DFT results

Cs2NaVO4 (P21/m) by PBEsol => formation energy -2.23 eV per atom
Y2Ir2O7 (Fd-3m, no. 227) by PBEsol => formation energy -2.16 eV per atom
L10 VRh by vdW-DF (remark: doubtful: it includes the strain energy of another functional's geometry) => formation energy -0.35 eV per atom
BaMgBi2O5 (Immm, no. 71) by TPSS (remark: doubtful: it includes the strain energy of another functional's geometry) => formation energy -1.91 eV per atom
HfMn2 (P63/mmc, no. 194) by SevenNet-0 (machine-learned potential) => formation energy -0.27 eV per atom; vs observed: formation enthalpy = -60.9 kJ/mol (powder, high-temperature direct synthesis calorimetry)
Rb2ScAlF4Cl4 (I4/mmm, no. 139) by SCAN+rVV10 => formation energy -3.09 eV per atom
CaMgC3 (Pmn21, no. 31) by LDA => formation energy 0.09 eV per atom
Ga5N2PAs2 (R3m, no. 160) by PBEsol => formation energy -0.15 eV per atom